{"compound": "tetragonal magnesium gallium selenide", "space_group": "P4̄2m, tetragonal", "method": "revPBE0", "calculated smallest valence-to-conduction band gap at the same k-point [eV]": 2.993, "observed": "MgGa2Se4 (defect chalcopyrite-like, tetragonal, I-4): band gap = 2.96 eV (powder, 300 K, UV-Vis-NIR diffuse reflectance)"}